DFT results

Al2AsSb (R3m, No. 160) was studied in DFT-LDA (remark: without LO-TO splitting), where its highest Γ-point phonon frequency equals 363 cm-1. Cs2SnI6 (cesium tin iodide) (Fm-3m, No. 225) (ε_biax = +1.5% in the (001) plane) was studied in PET-MAD-S 1.6 (machine-learned potential) (remark: without LO-TO splitting), where its highest Γ-point phonon frequency equals 161 cm-1. Ba2CaTi3O9 (Cmmm) was studied in rigid-ion Morse (force field) (remark: without LO-TO splitting), where its highest Γ-point phonon frequency equals 734 cm-1. Within DFT (PBE), WZ InAs (ε_biax = +2% in the (0001) plane) (remark: without LO-TO splitting) is found to have a highest Γ-point phonon frequency of 193 cm-1. Experiment gives InAs (P63mc) a highest zone-centre phonon of 217.2 cm⁻¹ (nanostructure, 78 K, Raman scattering). MgGeN2 (P3m1, No. 156) (under an applied pressure of 4 GPa) was studied in DFT (PBEsol) (remark: without LO-TO splitting), where its highest Γ-point phonon frequency equals 835 cm-1. ThCo2 (P6/mmm) was studied in PET-OMat-S (machine-learned potential) (remark: without LO-TO splitting), where its highest Γ-point phonon frequency equals 234 cm-1. Within PET-OMAD-S (machine-learned potential), PbZn2PBi (P4mm, No. 99) (remark: without LO-TO splitting) is found to have a highest Γ-point phonon frequency of 232 cm-1. Within DFT (PBE), Cu2InAlO4 (P-3m1) (remark: without LO-TO splitting) is found to have a highest Γ-point phonon frequency of 719 cm-1. Within PET-OMat-S (machine-learned potential), Fe2IrPd2Ni3 intermetallic (Pmm2, No. 25) (remark: without LO-TO splitting) is found to have a highest Γ-point phonon frequency of 252 cm-1. GeBiSbSe4 (I-4m2, No. 119) was studied in DFT (PBE) (remark: without LO-TO splitting), where its highest Γ-point phonon frequency equals 132 cm-1. An atomically thin sheet of InSbSe3 was studied in MACE-MPA-0 (machine-learned potential) (remark: without LO-TO splitting), where its highest Γ-point phonon frequency equals 221 cm-1. Within MS2, B1 PbSe (remark: without LO-TO splitting) is found to have a highest Γ-point phonon frequency of 46 cm-1. In the lab, it shows a zone-centre TO phonon of 43.6 cm⁻¹ (far-infrared reflection). Within DFT-LDA, Ti2SiGe (C2/m) (remark: without LO-TO splitting) is found to have a highest Γ-point phonon frequency of 360 cm-1. Mg2SnPF3 (P4/mmm, No. 123) was studied in SevenNet-l3i5 (machine-learned potential) (remark: without LO-TO splitting), where its highest Γ-point phonon frequency equals 493 cm-1. Within DFT (PBEsol), Sr2HfPbO6 (strontium hafnium lead oxide) (Fm-3m, No. 225) (remark: without LO-TO splitting) is found to have a highest Γ-point phonon frequency of 812 cm-1. SiGe (P-3m1, No. 164) ([0001] axis strained uniaxially by -3%) was studied in PET-OMat-S (machine-learned potential) (remark: without LO-TO splitting), where its highest Γ-point phonon frequency equals 485 cm-1. In the lab, Si0.5Ge0.5 (diamond-type random alloy, Fd-3m) shows a highest zone-centre phonon of 490 cm⁻¹ (film, 300 K, Raman scattering). L12 TaIr3 (Pm-3m) was studied in MACE-MPA-0 (machine-learned potential) (remark: without LO-TO splitting), where its highest Γ-point phonon frequency equals 167 cm-1. NiAl7 intermetallic (I4/mmm, No. 139) (ε_biax = +3.6% in the (001) plane) was studied in MEAM (force field) (remark: without LO-TO splitting), where its highest Γ-point phonon frequency equals 374 cm-1. Ga2PAs (Pmn21, No. 31) (ε_biax = -1% in the (001) plane) was studied in DFT (PBEsol) (remark: without LO-TO splitting), where its highest Γ-point phonon frequency equals 370 cm-1. Within SevenNet-l3i5 (machine-learned potential), GeCdZn4O6 (Cm) (remark: without LO-TO splitting) is found to have a highest Γ-point phonon frequency of 542 cm-1. CuAu-type CuInSe2 ([001] axis strained uniaxially by +2%) was studied in DFT (PBE) (remark: without LO-TO splitting), where its highest Γ-point phonon frequency equals 197 cm-1. As measured, unstrained CuInSe2 (I-42d) has a highest zone-centre phonon of 212 cm⁻¹ (unpolarised far-infrared reflectivity). Mo6NiSe8 (R-3) was studied in MACE-MPA-0 (machine-learned potential) (remark: without LO-TO splitting), where its highest Γ-point phonon frequency equals 279 cm-1. CuSnO2 (copper tin oxide) (P4/nmm, No. 129) was studied in MACE-MPA-0 (machine-learned potential) (remark: without LO-TO splitting), where its highest Γ-point phonon frequency equals 517 cm-1. CdZnTe2 (cadmium zinc telluride) (P-4m2, No. 115) was studied in DFT-LDA (remark: without LO-TO splitting), where its highest Γ-point phonon frequency equals 181 cm-1. Within MACE-MPA-0 (machine-learned potential), In2AlGaSbAs3 (R3m, No. 160) (remark: without LO-TO splitting) is found to have a highest Γ-point phonon frequency of 342 cm-1. Within PET-OMat-S (machine-learned potential), MgIr2Al (Fm-3m) (remark: without LO-TO splitting) is found to have a highest Γ-point phonon frequency of 353 cm-1. PtAl (P-6m2) was studied in DFT (PBE) (remark: without LO-TO splitting), where its highest Γ-point phonon frequency equals 311 cm-1. Within DFT (PBEsol), ZrBeSi (P63/mmc) (-0.75% biaxial strain in the (10-10) plane) (remark: without LO-TO splitting) is found to have a highest Γ-point phonon frequency of 683 cm-1. WC-type VN (P-6m2) was studied in GFN1-xTB (tight binding) (remark: without LO-TO splitting), where its highest Γ-point phonon frequency equals 407 cm-1. Within DFT (PBEsol), LiC6 (P6/mmm) (+3% biaxial strain in the (0001) plane, other dimensions held) (remark: without LO-TO splitting) is found to have a highest Γ-point phonon frequency of 1234 cm-1. Experiment gives unstrained LiC6 (P6/mmm) a highest zone-centre phonon of 1595 cm⁻¹ (Raman). GaN (gallium nitride) (keeping the AlN lattice) was studied in DFT (PBEsol) (remark: without LO-TO splitting), where its highest Γ-point phonon frequency equals 756 cm-1. As measured, unstrained GaN (P63mc) has a highest zone-centre phonon of 692 cm⁻¹ (300 K, inelastic x-ray scattering). Nb3TiO8 (niobium titanium oxide) (C2/m, No. 12) was studied in MACE-MPA-0 (machine-learned potential) (remark: without LO-TO splitting), where its highest Γ-point phonon frequency equals 546 cm-1.